Calculations on HfZrCu2 (P1) with a learned potential, on a structure that the potential relaxed and DFT didn't yield a MLIP-relaxed volume (no DFT relaxation) of 17.00 A^3/atom, a MLIP formation energy (MLIP-relaxed structure, no DFT relaxation) of -0.111 eV/atom and a MLP-predicted formation energy with respect to competing phases for a structure relaxed by the MLP only, without DFT of 29 meV per atom.

With a learned potential, on a structure that the potential relaxed and DFT didn't, we obtain for Ca2In2Te3 (R-3m, No. 166) a MLIP-relaxed volume (no DFT relaxation) of 31.62 A^3/atom, a MLIP formation energy (MLIP-relaxed structure, no DFT relaxation) of -1.154 eV/atom and a MLP-predicted formation energy with respect to competing phases for a structure relaxed by the MLP only, without DFT of 52 meV per atom.

Calculations on Rb2NiO3 (Cmcm, No. 63) with a learned potential, on a structure that the potential relaxed and DFT didn't yield a MLIP-relaxed volume (no DFT relaxation) of 16.11 A^3/atom, a MLIP formation energy (MLIP-relaxed structure, no DFT relaxation) of -1.208 eV/atom and a MLP-predicted formation energy with respect to competing phases for a structure relaxed by the MLP only, without DFT of 77 meV per atom.

With a learned potential, on a structure that the potential relaxed and DFT didn't, we obtain for Bi2Ti2O7 (P4_12_12, No. 92) a MLIP-relaxed volume (no DFT relaxation) of 12.71 A^3/atom, a MLIP formation energy (MLIP-relaxed structure, no DFT relaxation) of -2.324 eV/atom and a MLP-predicted formation energy with respect to competing phases for a structure relaxed by the MLP only, without DFT of 35 meV per atom.

Calculations on AuBe2 (I4/mmm) with a learned potential, on a structure that the potential relaxed and DFT didn't yield a MLIP-relaxed volume (no DFT relaxation) of 11.06 A^3/atom, a MLIP formation energy (MLIP-relaxed structure, no DFT relaxation) of -0.066 eV/atom and a MLP-predicted formation energy with respect to competing phases for a structure relaxed by the MLP only, without DFT of 65 meV per atom.

With a learned potential, on a structure that the potential relaxed and DFT didn't, we obtain for BaBi3O (P-3m1, No. 164) a MLIP-relaxed volume (no DFT relaxation) of 32.09 A^3/atom, a MLIP formation energy (MLIP-relaxed structure, no DFT relaxation) of -1.044 eV/atom and a MLP-predicted formation energy with respect to competing phases for a structure relaxed by the MLP only, without DFT of 105 meV per atom.

Calculations on SiAs2 (Pnnm) with a learned potential, on a structure that the potential relaxed and DFT didn't yield a MLIP-relaxed volume (no DFT relaxation) of 18.59 A^3/atom, a MLIP formation energy (MLIP-relaxed structure, no DFT relaxation) of 0.039 eV/atom and a MLP-predicted formation energy with respect to competing phases for a structure relaxed by the MLP only, without DFT of 130 meV per atom. In experiments on SiAs2 (Pa-3), the volume is 18.21 Å³/atom (diffraction). In experiments on SiAs2 (Pbam), the formation enthalpy is -0.03835 eV/atom (298 K, direct synthesis drop calorimetry).

With a learned potential, on a structure that the potential relaxed and DFT didn't, we obtain for FeSb3O6F6 (R-3m, No. 166) a MLIP-relaxed volume (no DFT relaxation) of 17.01 A^3/atom, a MLIP formation energy (MLIP-relaxed structure, no DFT relaxation) of -1.900 eV/atom and a MLP-predicted formation energy with respect to competing phases for a structure relaxed by the MLP only, without DFT of 78 meV per atom.

With a learned potential, on a structure that the potential relaxed and DFT didn't, we obtain for Pt2Ag2B (P6_3/mmc, No. 194) a MLIP-relaxed volume (no DFT relaxation) of 14.11 A^3/atom, a MLIP formation energy (MLIP-relaxed structure, no DFT relaxation) of -0.101 eV/atom and a MLP-predicted formation energy with respect to competing phases for a structure relaxed by the MLP only, without DFT of 32 meV per atom.

Calculations on Sr4Mg2B3C9O15N9 (R3, No. 146) with a learned potential, on a structure that the potential relaxed and DFT didn't yield a MLIP-relaxed volume (no DFT relaxation) of 10.38 A^3/atom, a MLIP formation energy (MLIP-relaxed structure, no DFT relaxation) of -1.733 eV/atom and a MLP-predicted formation energy with respect to competing phases for a structure relaxed by the MLP only, without DFT of 76 meV per atom.

With a learned potential, on a structure that the potential relaxed and DFT didn't, we obtain for Re3C (R-3m, No. 166) a MLIP-relaxed volume (no DFT relaxation) of 12.38 A^3/atom, a MLIP formation energy (MLIP-relaxed structure, no DFT relaxation) of 0.355 eV/atom and a MLP-predicted formation energy with respect to competing phases for a structure relaxed by the MLP only, without DFT of 389 meV per atom.

With a learned potential, on a structure that the potential relaxed and DFT didn't, we obtain for Ti6Os5Zn (P4/mmm, No. 123) a MLIP-relaxed volume (no DFT relaxation) of 14.66 A^3/atom, a MLIP formation energy (MLIP-relaxed structure, no DFT relaxation) of -0.620 eV/atom and a MLP-predicted formation energy with respect to competing phases for a structure relaxed by the MLP only, without DFT of 3 meV per atom.

Calculations on NiGeBr (P4/nmm, No. 129) with a learned potential, on a structure that the potential relaxed and DFT didn't yield a MLIP-relaxed volume (no DFT relaxation) of 21.97 A^3/atom, a MLIP formation energy (MLIP-relaxed structure, no DFT relaxation) of -0.235 eV/atom and a MLP-predicted formation energy with respect to competing phases for a structure relaxed by the MLP only, without DFT of 266 meV per atom.

Calculations on La2YAlTe6 (Cmc21) with a learned potential, on a structure that the potential relaxed and DFT didn't yield a MLIP-relaxed volume (no DFT relaxation) of 33.90 A^3/atom, a MLIP formation energy (MLIP-relaxed structure, no DFT relaxation) of -1.444 eV/atom and a MLP-predicted formation energy with respect to competing phases for a structure relaxed by the MLP only, without DFT of 41 meV per atom.

Calculations on LiSi3B6 (Cmce, No. 64) with a learned potential, on a structure that the potential relaxed and DFT didn't yield a MLIP-relaxed volume (no DFT relaxation) of 10.94 A^3/atom, a MLIP formation energy (MLIP-relaxed structure, no DFT relaxation) of -0.143 eV/atom and a MLP-predicted formation energy with respect to competing phases for a structure relaxed by the MLP only, without DFT of 33 meV per atom.

Calculations on RbNaAl2C4N8 (P21212) with a learned potential, on a structure that the potential relaxed and DFT didn't yield a MLIP-relaxed volume (no DFT relaxation) of 11.88 A^3/atom, a MLIP formation energy (MLIP-relaxed structure, no DFT relaxation) of -0.497 eV/atom and a MLP-predicted formation energy with respect to competing phases for a structure relaxed by the MLP only, without DFT of 61 meV per atom.